We ran DFT-HSE06 on Pt2Sc2O7 (Fd-3m) and found that its computed minimum direct band gap is 4.06 eV and its computed band gap with SOC is 3.49 eV. When CuGePS (R3m, No. 160) is calculated with DFT-HSE06, the computed minimum direct band gap is 0.76 eV and the computed band gap with SOC is 0.63 eV. When Ca2HfO4 (Pbca, No. 61) is calculated with DFT-HSE06, the computed minimum direct band gap is 6.16 eV. We ran DFT-HSE06 on half-Heusler ScPdSb and found that its computed minimum direct band gap is 1.42 eV and its computed band gap with SOC is 0.39 eV. Measurements on it find a band gap of 0.23 eV. We ran DFT-HSE06 on Mg3CdS4 (P-43m, No. 215) and found that its computed minimum direct band gap is 3.77 eV, its density is 2.79 g cm⁻³ and its energy above the convex hull of competing phases is 17 meV/atom. We ran DFT-HSE06 on Ca3Zn3Te2O12 garnet and found that its computed minimum direct band gap is 4.30 eV, its density is 5.07 g cm⁻³ and its energy above the convex hull of competing phases is -53 meV/atom. When Rb2Ga4O7 (P-31m, No. 162) is calculated with DFT-HSE06, the computed minimum direct band gap is 4.74 eV. When spinel MgAl2S4 is calculated with DFT-HSE06, the computed minimum direct band gap is 3.53 eV. In the lab, MgAl2S4 (Pnma) shows an optical gap of 4.33 eV (at 13 K, by optical absorption, on a single crystal). We ran DFT-r2SCAN on Cu2Ge3O8 (C2/m, No. 12) and found that its computed minimum direct band gap is 1.06 eV. When InSiTe3 (R-3, No. 148) is calculated with DFT-HSE06, the computed minimum direct band gap is 1.36 eV and the computed band gap with SOC is 1.10 eV. We ran DFT-HSE06 on La2CrO6 (C2/c, No. 15) and found that its computed minimum direct band gap is 3.56 eV, its density is 5.52 g cm⁻³ and its energy above the convex hull of competing phases is -28 meV/atom. Experiment gives it a band gap of 2.39 eV (powder, diffuse reflectance absorption edge). When CsTeF5 (Pbcm, No. 57) is calculated with DFT-HSE06, the computed minimum direct band gap is 6.92 eV and the computed band gap with SOC is 6.84 eV. We ran DFT-HSE06 on Ca2HoTaO6 (P21/c, No. 14) (remark: 4f levels left out) and found that its computed minimum direct band gap is 5.75 eV and its computed band gap with SOC is 5.64 eV. When dmitryivanovite (CaAl2O4) is calculated with DFT-HSE06, the computed minimum direct band gap is 6.35 eV. When Hg2BeTe3 (Cc) is calculated with DFT-HSE06, the computed minimum direct band gap is 1.17 eV. We ran DFT-HSE06 on wurtzite-stannite Cu2ZnGeS4 and found that its computed minimum direct band gap is 1.78 eV and its computed band gap with SOC is 1.77 eV. In experiments on Cu2ZnGeS4 (Pmn21), the smallest direct gap is 2.38 eV (300 K, electrolyte electroreflectance) and the band gap is 2.1 eV (orthorhombic). When TiSn4O10 (P-1, No. 2) is calculated with DFT-HSE06, the computed minimum direct band gap is 3.70 eV. We ran DFT-HSE06 on GaGe2Sb (I-42d, No. 122) and found that its computed minimum direct band gap is 0.41 eV and its computed band gap with SOC is 0.27 eV. When RbAgHfTe3 (P21/m, No. 11) is calculated with DFT-HSE06, the computed minimum direct band gap is 0.80 eV and the computed band gap with SOC is 0.61 eV. When CuSi2P3 (Cc, No. 9) is calculated with DFT-HSE06, the computed minimum direct band gap is 0.97 eV. When ZnAlSbTe (P3m1) is calculated with HSE06+D3, the computed minimum direct band gap is 1.57 eV, the computed band gap with SOC is 1.32 eV, the density is 5.09 g cm⁻³ and the energy above the convex hull of competing phases is 15 meV/atom. We ran DFT-HSE06 on Sc2GeTe4 (R-3m, No. 166) and found that its computed minimum direct band gap is 1.55 eV and its computed band gap with SOC is 1.15 eV. When CsB3O5 (P212121, No. 19) is calculated with DFT-HSE06, the computed minimum direct band gap is 6.96 eV. Experimentally, it has an optical gap of 7.42 eV (absorption edge). When Al10Si2O19 (Cmc21) is calculated with DFT-HSE06, the computed minimum direct band gap is 5.39 eV, the density is 3.13 g cm⁻³ and the energy above the convex hull of competing phases is 73 meV/atom. Experiment gives Al5SiO9.5 (alloy, mullite, Pbam) a density of 3.1 g/cm³ (single crystal, 298 K). When Na2Ni3O5 (P-1, No. 2) is calculated with r2SCAN+U+rVV10, the computed minimum direct band gap is 0.78 eV. When Ca2Hf3O8 (C2/m, No. 12) is calculated with DFT-HSE06, the computed minimum direct band gap is 5.98 eV, the density is 6.71 g cm⁻³ and the energy above the convex hull of competing phases is 44 meV/atom. We ran DFT-HSE06 on PbAl2O4 (Ama2) and found that its computed minimum direct band gap is 5.27 eV. When Pb4TiO6 (Cc, No. 9) is calculated with DFT-HSE06, the computed minimum direct band gap is 3.37 eV. We ran DFT-HSE06 on Ge5Te6 (C2/m, No. 12) and found that its computed minimum direct band gap is 0.68 eV. When LuBi(BO3)2 (R-3, No. 148) is calculated with DFT-HSE06, the computed minimum direct band gap is 5.35 eV, the computed band gap with SOC is 4.33 eV, the density is 6.85 g cm⁻³ and the energy above the convex hull of competing phases is 18 meV/atom. We ran DFT-HSE06 on Li2Mg2Si4O11 (P-1) and found that its computed minimum direct band gap is 7.00 eV. When ZrSnO4 (Cmmm, No. 65) is calculated with DFT-HSE06, the computed minimum direct band gap is 3.93 eV.